Computed values

Compound	Space group	System	Method	Remark	Highest phonon wavenumber at q = 0 (without LO–TO splitting) [cm⁻¹]	observed
CuGa2Zr	No. 123	at 1.5 GPa	DFT-HSE06	without LO-TO splitting	255	-
Au2BaTe4Ti	No. 23	-	DFT-PBEsol	without LO-TO splitting	278	-
SnPbGe2Te6	P312	-	r²SCAN+rVV10	without LO-TO splitting	272	-
rock-salt magnesium selenide	-	-	r²SCAN+D3(BJ)	without LO-TO splitting	195	-
Ge2SiSn2	No. 8	-	DFT-PBEsol	without LO-TO splitting	365	-
CsNbS3	Amm2	-	DFT-r2SCAN	doubtful: it relaxed to a cell whose proportions differ from the given one's by over 8%; without LO-TO splitting	489	-
FePdCu2	P4mm	+1% uniaxial strain along [100]	EAM (force field)	without LO-TO splitting	261	-
H4La4S2SeTe	No. 12	-1.5% biaxial strain in the (010) plane	DFT-r2SCAN	without LO-TO splitting	1096	-
Ge3Sn6C	R3m	-	DFT-PBEsol	without LO-TO splitting	517	-
C11b PdZr2	-	-	DFT-PBEsol	without LO-TO splitting	229	-
BaS2	Immm	+3.6% biaxial strain in the (010) plane	GAM	without LO-TO splitting	534	BaS2 (C2/c): highest zone-centre phonon 474 cm⁻¹ (nanostructure, Raman)
TiGeS2Se2	C2/m	on the lattice of SiGeS2Se2	r²SCAN+rVV10	without LO-TO splitting	391	-
InOSr3	No. 221	+1% biaxial strain in the (001) plane	DFT-r2SCAN	without LO-TO splitting	253	-
CoGeIrTi	No. 119	+2% uniaxial strain along [001], other dimensions held	SG4	without LO-TO splitting	293	-
BaC2Fe2	No. 139	+1.5% biaxial strain in the (001) plane	DFT-PBEsol	without LO-TO splitting	610	-
Pt2W	No. 71	at 12 GPa	PET-OMAD-S (machine-learned potential)	without LO-TO splitting	203	-